Calculated properties

- Li$_{2}$LuBiS$_{4}$ (No. 12): DFT (PBEsol) average electron effective mass 0.36 m_e
- V$_{3}$Mn$_{3}$Sn$_{2}$ (No. 187): DFT (PBE) (remark: doubtful: it includes the strain energy of another functional's geometry) formation energy 0.03 eV atom⁻¹
- scheelite-type lead tungsten oxide: DFT (PBE) volume 15.7 Å³/atom; vs lab value: volume 14.87 Å³/atom (1 K, diffraction)
- W$_{2}$S$_{3}$Se (No. 6), sheet, 2 layers thick: rev-vdW-DF2 (remark: doubtful) VBM depth below vacuum 5.83 eV